Simulation summary

Within DFT (PBE), fcc aluminum ((110) in-plane biaxial strain of -1.2%) is found to have a cell volume per atom of 16.3 Å³ per atom. As measured, unstrained Al (Fm-3m) has a volume of 16.60 Å³/atom (diffraction). chalcopyrite ZnSiSb2 was studied in DFT (PBE), where its density equals 4.928 g/cm³, its average distance from each atom to its closest neighbor equals 2.633 Å, its a-axis length equals 6.132 Å, its unit-cell parameter c equals 12.08 Å and its mean distance between the silicon site and the 4 closest atoms equals 2.624 Å. Within optB86b-vdW, SnGe3Se2Te2 in Pm, no. 6 (remark: doubtful: it includes the strain energy of another functional's geometry) is found to have an E_f of -0.22 eV/atom. Al3P2As in P3m1, no. 156 was studied in GW (G₀W₀@PBE), where its computed minimum direct band gap equals 3.154 eV. Within DFT-LDA, a nanosheet of bismuth sulfide is found to have an electron affinity χ of 5.48 eV. PtGe3SSe3 in R3m was studied in SevenNet-0 (machine-learned potential) (remark: doubtful: it relaxed to a cell whose proportions differ from the given one's by over 8%), where its cell volume per atom equals 21.8 Å³ per atom. Within DFT (PBE), Co3Mn3AsP2 in P-62m, no. 189 ([1-100], [11-20] shear strain component = +2.25%) is found to have a N(EF) of 0.487 states/eV per atom, a spin polarisation in the vicinity of the Fermi level of -46.51 %, a largest local magnetic moment (spin contribution) of 2.871 Bohr magnetons, an E(ε) − E(0) of 1.670 meV atom⁻¹ and a shear component of the stress tensor of 2.004 GPa. CdZn3SO3 in Pm was studied in DFT (PBEsol), where its a-axis length equals 5.472 Å, its lattice parameter b equals 3.464 Å, its unit-cell parameter c equals 6.223 Å, its density equals 5.473 g/cm³, its average distance from each atom to its closest neighbor equals 2.026 Å and its lattice angle β of the conventional cell equals 91.69 deg. Within DFT (PBE), Al2BiLuO6 in P4/mmm, no. 123 (at 7.5 GPa) is found to have a dilatation ΔV/V of -3.466 %. Sr2ZrSnO6 in I4/m was studied in HSE06@PBE, where its computed band gap equals 6.06 eV. Au7InO4 in C2/m, no. 12 was studied in DFT (PBE), where its E_f equals -0.05 eV/atom. Within DFT (PBEsol), ordered Ga1.5Al0.5O3 in Cm, no. 8 (-1% uniaxial deformation along [001]) is found to have an a-axis length of 12.21 Å, a lattice parameter b of 3.006 Å, a unit-cell parameter c of 5.717 Å, a density of 5.409 g/cm³, an average distance from each atom to its closest neighbor of 1.855 Å and a shortest Ga–neighbor distance in the first coordination shell of 1.828 Å. V2Hf3N5 in R-3m, no. 166 (+3% uniaxial deformation along [0001]) was studied in DFT (PBE) (remark: doubtful), where its density of states within about 0.2 eV of the Fermi energy equals 0.580 states/eV per atom and its largest local magnetic moment (spin contribution) equals 0.000 Bohr magnetons. tantalum arsenide in P6_3/mmc, no. 194 was studied in DFT (PBE), where its E_f equals -0.46 eV/atom. VTaO5 in Pm, no. 6 (using the TaNbO5 cell parameters) was studied in DFT (PBEsol), where its average distance from each atom to its closest neighbor equals 1.860 Å and its mean distance between the vanadium site and the 6 closest atoms equals 1.979 Å. Within LAK, NiIrRu in I4mm, no. 107 is found to have a density of states within about 0.2 eV of the Fermi energy of 1.151 states/eV per atom and a mean Fermi speed of 4.060 10⁵ m/s. Within DFT (PBEsol), gaspéite (nickel carbonate) (remark: doubtful) is found to have an electron band mass of 5.31 m_e. ordered Zn0.5Hg0.5Te in P4/mmm, no. 123 was studied in MACE-MPA-0 (machine-learned potential), where its bulk modulus equals 46 GPa. A nanosheet of InBi2SbTe6 (under an in-plane biaxial strain of +1.5%) was studied in PW91, where its computed minimum direct band gap equals 0.865 eV. β-silicon nitride in P6_3/m, no. 176 (initially P63/m) was studied in DFT (PBE), where its cell volume per atom equals 10.6 Å³ per atom. Measurements on it find a volume of 10.39 Å³/atom (200 K, diffraction). Al3GaIn2N6 in Cm, no. 8 was studied in MACE-MPA-0 (machine-learned potential), where its bulk modulus equals 161 GPa. Within DFT (PBE), TiSiC2 in P3m1, no. 156 is found to have a bulk modulus of 182 GPa. PbSb2Nb2O9 in I4/mmm, no. 139 was studied in PBE+D3(BJ), where its computed band gap equals 1.21 eV. Within PET-OMat-S (machine-learned potential), Ga4SrCsH4 in P2/m, no. 10 is found to have a VRH shear modulus G of 21.10 GPa and a Young's modulus E in the Hill approximation of 51.41 GPa. Within PET-OMAD-S (machine-learned potential), InSc2YN4 in Cm, no. 8 (+1% uniaxial deformation along [100]) is found to have an E(ε) − E(0) of 1.121 meV atom⁻¹ and an applied uniaxial stress (σ > 0 for tension) of 2.914 GPa. Within DFT (PBEsol), V2CsP2 in I4/mmm, no. 139 is found to have an E_f of -0.54 eV/atom. Within r2SCAN meta-GGA, Ni3SrO4 in R-3c, no. 167 is found to have a magnetic moment of 0.00 μ_B/atom. PdTi2ZrSi4 in Pm, no. 6 (+3% uniaxial deformation along [010]) was studied in DFT (PBEsol) (remark: doubtful: the average over energy may be far from the value at the Fermi level itself, and can even change the other way), where its density of states within about 0.2 eV of the Fermi energy equals 0.621 states/eV per atom. Within GW (G₀W₀@PBE), potassium magnesium fluoride fluoroperovskite is found to have a computed band gap of 11.09 eV. Within DFT-LDA, GeSSe in P2_1/m, no. 11 is found to have a density of states within about 0.4 eV of the Fermi energy of 0.205 states/eV per atom. NaGa4 in I4/mmm (-3.6% biaxial strain in the (001) plane) was studied in DFT (PBEsol) (remark: without LO-TO splitting), where its top zone-centre optical mode equals 256 cm^-1. H2MnFeO4 in Pmc21 (at 2 GPa) was studied in DFT (PBEsol), where its cell volume per atom equals 7.8 Å³ per atom.